Computed values

We ran HSE06 on Ca3PN (Pm-3m) and found that its computed least direct gap is 1.61 eV. When Mn2GaGe (001) (P21, no. 4) is calculated with r²SCAN, the surface energy is 1.1 J/m². When the (100) surface of CuCd2BS4 (I-4) is calculated with r²SCAN, the surface energy is 0.8 J/m². We ran r²SCAN on the (001) surface of Zr2Te3 (C2/m) and found that its surface energy is 0.4 J/m². We ran Eliashberg theory (on r²SCAN's linear response, with PBEsol's spin-orbit correction) on Hf2GaSb3 (P-4m2, no. 115) and found that its product of λ and the phonons' mean square energy in r2SCAN, with any correction for spin-orbit coupling is 105 meV² and its logarithmic mean energy of the phonons that couple is 13.3 meV. When Hg2ZnSe2S (110) (Cmc21, no. 36) is calculated with r²SCAN+rVV10, the surface energy is 0.3 J/m². When Cd2Ni3O8 (C2/m, no. 12) is calculated with r²SCAN+U, the shear modulus is 60 GPa and the Young's modulus is 160 GPa. When Ba2CuF6 (Cmce, no. 64) is calculated with r²SCAN+U (remark: the magnetic order is undecided), the net magnetic moment is 0.1 μB per atom. We ran r²SCAN on In2V2O7 (C2/m) (remark: the magnetic order is undecided) and found that its largest atomic moment is 0.77 μB, its magnetisation is 0.16 T and its lead of parallel spins over the best other order is -1 meV per magnetic atom. We ran r²SCAN, from the Fermi surface on V5Ga2C3 (R-3m, no. 166) and found that its mean plasma frequency is 3.50 eV. We ran r²SCAN on Ni3RhAl4 (P4/mmm, no. 123) and found that its shear modulus is 96 GPa and its Young's modulus is 246 GPa. When Li2TiF6 (P42/mnm) is calculated with r²SCAN0, the volume is 10 Å³ per atom. Measurements on it find a volume of 10.64 Å³/atom (diffraction). When Na2N2F (R-3m, no. 166) is calculated with r²SCAN, the plasma energy in r2SCAN is 2.40 eV, the resistivity at 300 K of a square wire 8 nm wide in r2SCAN is 47.1 μΩ cm, the phonon-limited resistivity at 77 K by Ziman's formula is 8.68 μΩ cm, the Drude lifetime of the electrons at 300 K in r2SCAN is 16.6 fs, the rise of the phonon-limited resistivity with temperature at 300 K in r2SCAN is 0.358 % per K and the ratio of the highest to the lowest resistivity by direction in r2SCAN is 30.32. When Mg5CdS6 (P31m, no. 157) is calculated with HSE06, the net magnetic moment is 0.0 μB per atom. We ran r²SCAN, with independent particles on B20 TcSi and found that its film's extinction coefficient k at 365 nm is 2.36 and its film's refractive index n at 365 nm is 3.19. When La2SbO (P4/nmm, no. 129) is calculated with r²SCAN+rVV10, the net magnetic moment is 0.0 μB per atom. When TiTaN (P4/nmm, no. 129) is calculated with r²SCAN, the ratio of the second-greatest to the greatest of the three principal plasma energies is 1, the share of sunlight that a flat surface absorbs is 39 %, the transmittance of daylight through a film 10 nm thick is 29 %, the plasmonic quality −ε1/ε2 at 633 nm is 0.54, the reflectance at 633 nm is 65 % and the contrast of the reflectance between polarisations at 633 nm is 5 points. We ran phonons at Γ and the response to a field (r²SCAN) on BaIn2Sb4 (Pnma, no. 62) (temperature: 600, bands: hse06, carriers: holes, doping: 19) and found that its static permittivity, as AMSET was given it is 34.3 and its polar phonon's effective energy is 14 meV. We ran r²SCAN on Y2AuSn (Amm2, no. 38) and found that its formation energy is -0.9 eV per atom. When CsLiCdTe2 (I-4m2, no. 119) is calculated with DD-r²SCANH with spin-orbit coupling, the computed band gap is 2.8 eV. When ordered Hf0.75Zr2.25O (R32, no. 155) is calculated with r²SCAN, for the best-conducting or the mean polarisation (remark: above a zero of ε1 at 0.29 eV that is too damped to count), the energy of the lowest plasmon for the best-conducting or the mean polarisation is 14.94 eV. When CsErS2 (R-3m, no. 166) is calculated with HSEsol, the volume is 27 Å³ per atom. When MnNi7 (Fm-3m) is calculated with r²SCAN, the largest atomic moment is 3.51 μB, the magnetisation is 1.15 T, the size of the spin polarisation at Fermi level is 67 % and the lead of parallel spins over the best other order is 87 meV per magnetic atom. We ran Ziman's formula (on r²SCAN's electron-phonon coupling, with PBEsol's spin-orbit correction) on LiRhBi2 (P-3m1, no. 164) and found that its rise of the phonon-limited resistivity with temperature at 300 K in r2SCAN, with any correction for spin-orbit coupling is 0.347 % per K. When NiPd6Ga2 (Fmmm, no. 69) is calculated with r²SCAN, the shear modulus is 54 GPa and the Young's modulus is 146 GPa. When Sc5PS4 (Immm, no. 71) is calculated with GGA-PBEsol, the phonon-limited resistivity at 300 K along the best direction is 21.43 μΩ cm, the ratio of the highest to the lowest resistivity by direction is 1.06, the phonon-limited resistivity at 77 K by Ziman's formula is 2.83 μΩ cm, the rise of the phonon-limited resistivity with temperature at 300 K is 0.375 % per K, the Drude lifetime of the electrons at 300 K is 6.5 fs and the plasma energy in PBEsol is 5.82 eV. We ran r²SCAN on the (01-15) surface of Ba3Lu4O9 (R32) and found that its surface energy is 1.1 J/m². We ran r²SCAN on the (010) surface of Fe3Al2B2 (Cmmm) and found that its surface energy is 1.9 J/m². We ran r²SCAN on anti-ThCr2Si2-type Gd2BiO2 (102) and found that its surface energy is 0.8 J/m². We ran r²SCAN on GeNb2O6 (C2/c) and found that its net magnetic moment is 0.0 μB per atom. When TlBrF (Pm, no. 6) is calculated with AMSET without the carriers' screening of phonons (r²SCAN's bands fitted to HSE06's, with spin-orbit coupling), the share of polar phonons in the pure crystal's scattering of holes at 900 K is 94 %, the ratio of the best axis's peak power factor with holes at 900 K by AMSET to the worst axis's at that doping is 9.1, the peak power factor with holes at 900 K by AMSET along the best axis is 2.1 μW/(cm K²), the conductivity with 10¹⁹ holes per cm³ at 900 K by AMSET is 1 S/cm and the mobility with 10¹⁹ holes per cm³ at 900 K by AMSET is 1 cm²/(V s). We ran Boltzmann equation in r²SCAN on Tl2Zr(BO3)2 (R-3m, no. 166) and found that its mean width of the phonons, as a share of their frequency, in r2SCAN with dispersion forces at 300 K is 14.1 %.